Computed values

| compound | space group | experiment | theory | volume [Å³/atom] |
|---|---|---|---|---|
| SrBi6O4(PO4)4 | P-1 | volume = 13.59 Å³/atom (293 K, diffraction) | r2SCAN | 13.7 |
| WB2S4 | P-6 | - | r²SCAN+rVV10 | 16.2 |
| Zn4Te3Se | P-43m | - | r²SCAN+rVV10 | 26.7 |
| Ca2Nd2Mn2O9 | P321 | - | HSE06 | 12.5 |
| ScInS3 | P3m1 | - | r²SCAN+rVV10 | 23.4 |
| Pb2Bi2O4Se | I4/mmm | - | r²SCAN+rVV10 | 19.0 |
| TaB | Pnma | TaB (Cmcm): volume = 11.21 Å³/atom (diffraction) | r2SCAN | 11.2 |
| GaTaTe | P4/nmm | - | r2SCAN | 21.8 |
| zinc-blende ZnSe | F-43m | volume = 22.55 Å³/atom (diffraction) | r²SCAN+rVV10 | 22.4 |
| ZnNi9O4(OH)8F4 | P2/m | - | r²SCAN+U | 8.6 |
| Be4WN4 | R3m | - | r2SCAN | 7.7 |
| CsVF3 | R-3m | - | r²SCAN+U | 17.2 |